Within r2SCAN, ZnTe (F-43m) is found to have a theoretical band gap of 1.68 eV. Measurements on it find a band gap of 2.26 eV (298 K). tetragonal ordered Sn₀.₂₅Si₀.₇₅ (P-4m2) (cell parameters taken from GeSi₃) was studied in PBE (remark: doubtful: so small a gap may close between the k-points), where its theoretical band gap equals 0.04 eV. Within PBEsol, cubic In₃La (Pm-3m) is found to have a theoretical band gap of 0.00 eV. When it is measured, the band gap is 0 eV (a metal, no gap). Within HSE06, tetragonal Ca₂ScNbO₆ (P4/mmm) is found to have a theoretical band gap of 2.48 eV. α-GeS was studied in GW (G0W0 from PBE), where its theoretical band gap equals 1.48 eV. Measurements on it find a band gap of 1.6 eV. hexagonal NbWSe₄ (P-6m2) ((0001) plane strained biaxially by -1.2%) was studied in r2SCAN, where its theoretical band gap equals 0.00 eV. Within GW (G0W0 from PBE), Ba2AlTaO6 (Fm-3m) (started as Fm-3m) is found to have a theoretical band gap of 5.27 eV. cubic KSnI₃ was studied in r2SCAN, where its theoretical band gap equals 0.45 eV.